{"formula": "cubic PbHfO3", "sg": "Pm-3m", "xc": "revPBE", "theoretical smallest direct gap [eV]": 2.549, "lab value": "PbHfO3 (perovskite, Pbam): band gap 3.4 eV (optical measurement)"}
{"formula": "manganese(IV) oxide", "sg": "P42nm", "xc": "r2SCAN meta-GGA", "hole mass (harmonic mean over directions) [m_e]": 1.724, "largest spin moment on one atom [μB]": 2.386, "lab value": "MnO2 (rutile, P42/mnm): ordered moment 2.34 μB (for Mn, neutron scattering)"}
{"formula": "BiNb2O10Ta", "sg": "Amm2", "case": "in the TaNb2VO10 lattice", "xc": "optB88-vdW", "mean electron effective mass [m_e]": 0.99}
{"formula": "B2 nickel monoaluminide", "sg": "Pm-3m", "xc": "PET-MAD-S 1.6 (machine-learned potential)", "remark": "without LO-TO splitting", "highest zone-center phonon frequency [cm-1]": 304}